DFT results

compound & space group & case & functional & remark & result & measured \\
\hline
LiNbOS & Pmm2, no. 25 & - & GGA-PBE & - & density of states within about 0.2 eV of the Fermi energy 0.313 states/eV per atom; mean Fermi speed 2.891 10⁵ m/s & - \\
Sr2VOF6 & Cc & - & r²SCAN & - & maximum spin magnetic moment on a single atom 1.020 μB & - \\
La3In & P63/mmc & -3.6% biaxial strain in the (10-10) plane & PET-OMat-S (machine-learned potential) & - & volume per atom 31.9 Å³/atom & unstrained La3In (Pm-3m): volume = 32.88 Å³/atom (diffraction) \\
Cu$_{2}$GaInSe$_{4}$ & I$\bar{4}$, no. 82 & -2.4% isotropic strain within the (001) plane & PBE0 & doubtful: it includes the strain energy of another functional's geometry & E$_{strained}$ − E$_{unstrained}$ 12.38 meV atom⁻¹ & - \\
zinc-blende Si$_{0.5}$Ge$_{0.5}$ & F$\bar{4}$3m, no. 216 & - & GGA-PBEsol & - & Hill shear modulus 57.18 GPa; E$_{Hill}$ 138.8 GPa; energy per atom referenced to the Cm structure 5.04 meV atom⁻¹ & - \\
CNNb$_{2}$ & I4/mmm, no. 139 & - & DFT-LDA & doubtful: it includes the strain energy of another functional's geometry & ΔE relative to the P4/nmm configuration -9.221 meV atom⁻¹ & - \\
Cu$_{2}$LiNi & P4/mmm, no. 123 & using the NiCu$_{2}$Zn cell parameters & GGA-PBEsol & - & net magnetic moment μ 0.00 μB/atom & - \\
CuZr & Pm$\bar{3}$m, no. 221 & - & LAK & - & ΔE$_{f}$ -0.05 eV atom⁻¹ & - \\
Si$_{4}$TiW & Amm2, no. 38 & -3.6% (001) biaxial strain, out-of-plane dimension fixed & TPSS & - & density of states within about 0.2 eV of the Fermi energy 0.519 states/eV per atom; E$_{strained}$ − E$_{unstrained}$ 49.69 meV atom⁻¹; average in-plane stress (tensile positive) -17.10 GPa & - \\
AlBNP & P3m1, no. 156 & 5 GPa & HSE & - & calculated E$_{g}$^dir 2.295 eV & - \\
layered LiS$_{2}$Ti & P$\bar{3}$m1, no. 164 & - & DFT-LDA & - & density of states within about 0.2 eV of the Fermi energy 0.468 states/eV per atom; mean Fermi speed 4.045 10⁵ m/s & - \\
IrSi$_{2}$ & Fm$\bar{3}$m, no. 225 & -2.4% [001] uniaxial strain & optB88-vdW & - & lowest ω$_{opt}$(Γ) (< 0 if imaginary) 241.2 cm-1 & - \\
CoRu & P3m1, no. 156 & - & revPBE & - & net magnetic moment μ 0.57 μB/atom & - \\
beta-N$_{4}$Si$_{3}$ & - & +1.2% [1$\bar{1}$00] uniaxial strain & r²SCAN & - & volume per atom 10.5 Å³/atom & unstrained N4Si3 (P63/m): volume = 10.39 Å³/atom (200 K, diffraction) \\
WMoN2 & P3m1 & +1.5% biaxial strain in the (10-10) plane & GGA-PBE & - & volume per atom 12.0 Å³/atom & - \\
COSc$_{2}$ & P3m1, no. 156 & using the Ga$_{2}$CO cell parameters & TPSS & - & calculated E$_{g}$^dir 1.328 eV & - \\